TiS2 (space group Pca21) | HSE06 | computed VBM–CBM gap: 1.08 eV [lab value: TiS2 (1T, P-3m1): band gap = 0.17 eV]
Ti2SnPb3O9 (space group P4mm) | LAK (remark: doubtful: it relaxed to a cell whose proportions differ from the given one's by over 8%) | computed VBM–CBM gap: 2.06 eV
SnSSe (space group P3m1) | PBE+D3(BJ) | computed VBM–CBM gap: 0.36 eV [lab value: SnSSe (alloy, P-3m1): band gap = 1.59 eV (nanostructure, diffuse reflectance)]
ordered Ga1.5Al0.5O3 (space group Cm), P = 9 GPa | PBE0@PBE | computed VBM–CBM gap: 5.63 eV [lab value: Ga1.5Al0.5O3 (alloy, monoclinic beta, C2/m): band gap = 5.15 eV (film, XPS energy loss onset)]
tetragonal TiBaO3, (100) plane strained biaxially by +3%, remaining dimensions unchanged | LAK | computed VBM–CBM gap: 2.16 eV [lab value: unstrained TiBaO3 (perovskite, P4mm): band gap = 3.3 eV (approximate)]
CsCl-type ZnAg | revPBE | computed VBM–CBM gap: 0.00 eV [lab value: ZnAg (phase not stated): band gap = 0 eV (metallic, no gap)]
CSi7 (space group R3), -0.8% biaxial strain parallel to (0001) | PBEsol | computed VBM–CBM gap: 0.00 eV
ZrCoP2 (space group P4/nmm), uniaxial [001] strain of +3%, laterally clamped | revPBE | computed VBM–CBM gap: 0.00 eV
B2 WMo (space group Pm-3m), +1.5% biaxial strain in the (001) plane, other dimensions held | r2SCAN | computed VBM–CBM gap: 0.00 eV
ordered Hf0.75Zr0.25Se2 (space group P-1) | rev-vdW-DF2 | computed VBM–CBM gap: 0.38 eV
tetragonal AgO, (100) plane strained biaxially by +3%, remaining dimensions unchanged | PBEsol (remark: doubtful: the gap is so narrow that the bands may be crossed or inverted) | computed VBM–CBM gap: 0.12 eV [lab value: unstrained AgO (P21/c): band gap = 1.1 eV (upper end of a quoted experimental range)]
ScLaMgO4 (space group I4mm) | HSE06 | computed VBM–CBM gap: 4.20 eV
BAl5N6 (space group R32) | LDA | computed VBM–CBM gap: 3.61 eV
ScCsRb2F6 (space group I4/m) | LDA | computed VBM–CBM gap: 5.73 eV
ZrPt2SnS8 (space group P2) | HSEsol | computed VBM–CBM gap: 1.95 eV
SrHfO3 (space group Pnma) | PBE | computed VBM–CBM gap: 4.29 eV [lab value: SrHfO3 (Pnma): band gap = 6.1 eV (film, spectroscopic ellipsometry)]
W3HfN4 (space group Cmmm) | PBE | computed VBM–CBM gap: 0.00 eV
TiSi2GeO8 (space group P-1), constrained to the SnSi2GeO8 lattice | GW (G0W0 from PBE) | computed VBM–CBM gap: 3.56 eV
ordered In0.5Al0.5Sb (space group I-42d), +2% biaxial strain parallel to (001) | HSE06 | computed VBM–CBM gap: 0.94 eV
4H-SiC, -1.6% biaxial strain parallel to (11-20) | PBE | computed VBM–CBM gap: 2.03 eV [lab value: unstrained SiC (4H, P63mc): band gap = 3.26 eV (below 5 K)]
ordered Sn0.5Si0.5O2 (space group Cmmm), applied [100]–[010] shear of +2.25% | HSE06@PBE | computed VBM–CBM gap: 4.04 eV
CdSnO2 (space group P21/m) | PBE0@PBE | computed VBM–CBM gap: 1.73 eV
ordered Sn0.25Si0.75O2 (space group C2) | PBEsol | computed VBM–CBM gap: 3.52 eV
Zn2MgO3 (space group P63mc) | HSE06@PBE | computed VBM–CBM gap: 3.06 eV [lab value: Zn2MgO3 (alloy, P63mc): band gap = 3.99 eV (film, optical transmission)]
ordered Cd0.5Zn0.5Te (space group P-4m2) | B3LYP | computed VBM–CBM gap: 2.09 eV
CdI2, sheet, -3% in-plane biaxial strain | LDA | computed VBM–CBM gap: 2.13 eV
CdMgSSe (space group R3m) | HSE06 | computed VBM–CBM gap: 1.70 eV
Nb2BiKO6 (space group P4/mmm), P = 2.5 GPa | SCAN | computed VBM–CBM gap: 0.00 eV
ordered Sn0.75Si0.25 (space group P-4m2), -4.5% biaxial strain parallel to (100) | LDA | computed VBM–CBM gap: 0.00 eV
Al2YScO6 (space group P4/mmm) | PBE | computed VBM–CBM gap: 1.81 eV
Ti2CaSrO6 (space group P4mm), +3.6% biaxial strain parallel to (001) | LDA | computed VBM–CBM gap: 1.62 eV
Sr2ZrSnO6 (space group I4/m) | WC | computed VBM–CBM gap: 3.78 eV